## rock salt AlAs in #225, -1.5% biaxial strain in the (001) plane
LAK results
mean atomic volume: 18.0 Å³/atom
experiment: unstrained AlAs (F-43m): volume = 22.67 Å³/atom (diffraction)

## SiGe in P-6m2, -1% biaxial strain in the (10-10) plane
r2SCAN meta-GGA results
frequency of the lowest Γ-point optical mode (negative values denote imaginary frequencies): 72.01 1/cm

## InF3 in #221
revPBE results
remark: without LO-TO splitting
highest optical phonon frequency at Γ: 487 1/cm

## ZnAl2S4 in Fd-3m
r2SCAN meta-GGA results
mean atomic volume: 17.9 Å³/atom
experiment: volume = 17.88 Å³/atom (diffraction)

## CSi3 in #156, +0.5% biaxial strain in the (0001) plane
r2SCAN meta-GGA results
length of lattice vector a: 3.432 Å
length of lattice vector c: 11.66 Å
density ρ: 2.687 g/cm³
average nearest-neighbor distance: 2.027 Å
distance from silicon to the closest atom in its first coordination shell: 1.905 Å
d_max from Si to its first coordination shell: 2.348 Å

## ZrBaSb6 in #12, +2.4% biaxial strain in the (001) plane
RPBE results
calculated band-gap energy: 0.00 eV

## CuNi2Co in #12
DFT-LDA results
net spin moment: 0.67 μB/atom

## Zn2HfSnO6 in R3
HSE06@PBE results
calculated minimum vertical band gap: 4.551 eV

## In2SeS in #164, -4.5% biaxial strain in the (0001) plane
PBE+D4 results
calculated minimum vertical band gap: 1.251 eV

## ZrHfN2Br2, free-standing 2D crystal, +1.5% uniaxial strain in its plane, at right angles to a shortest lattice vector
DFT (PBEsol) results
orientationally averaged effective hole mass (harmonic average): 1.552 m₀
E_strained − E_unstrained: 1.699 meV/atom
uniaxial stress (tension positive): 2.024 N/m

## Fe2Sr2GeO7 in #4
PBE+U results
maximum site-projected spin moment: 4.200 μ_B

## NdNaO2 in #141, on the lattice of NaGdO2
MACE-MPA-0 (machine-learned potential) results
remark: without LO-TO splitting
highest optical phonon frequency at Γ: 402 1/cm

## Nb4As3P in #5, +1.6% biaxial strain in the (010) plane
DFT (PBEsol) results
E_strained − E_unstrained: 8.958 meV/atom
average in-plane stress (tensile positive): 5.420 GPa

## GaAlIn3Y3N8 in #8, +2.4% uniaxial strain along [001]
DFT-LDA results
mean atomic volume: 12.2 Å³/atom

## Sr3Fe4Al4 in I-43m
DFT (PBE) results
formation energy per atom: -0.06 eV/atom

## TiSi2O6 in C222, +1.2% biaxial strain in the (100) plane
rigid-ion Morse (force field) results
mean atomic volume: 15.7 Å³/atom

## CdAu2Ru2Ge in #187
MACE-MPA-0 (machine-learned potential) results
formation energy per atom: 0.27 eV/atom

## Al4CuPt in #123
EAM (force field) results
remark: without LO-TO splitting
highest optical phonon frequency at Γ: 331 1/cm

## GaIn4As3Sb2 in #8, -1.6% biaxial strain in the (010) plane
PET-OMAD-S+D3(BJ) (machine-learned potential) results
E_strained − E_unstrained: 4.372 meV/atom
average in-plane stress (tensile positive): -1.542 GPa

## TiCoPtAl in P4mm
DFT (PBE) results
formation energy per atom: -0.68 eV/atom

## Sn2NiAg5 in #6
PET-OMat-S (machine-learned potential) results
incompressibility: 75 GPa

## Ni3Fe2Mn in #10, -2.25% biaxial strain in the (001) plane, other dimensions held
DFT-LDA results
net spin moment: 1.16 μB/atom

## CrTiC2 in #166, +1.5% biaxial strain in the (0001) plane
DFT (PBEsol) results
length of lattice vector a: 2.974 Å
length of lattice vector c: 14.29 Å
density ρ: 5.637 g/cm³
average nearest-neighbor distance: 2.072 Å
distance from titanium to the closest atom in its first coordination shell: 2.127 Å
d_max from Ti to its first coordination shell: 2.127 Å

## In3SbBi2 in #25, -1% biaxial strain in the (001) plane
DFT (PBEsol) results
d_max from Sb to its first coordination shell: 3.027 Å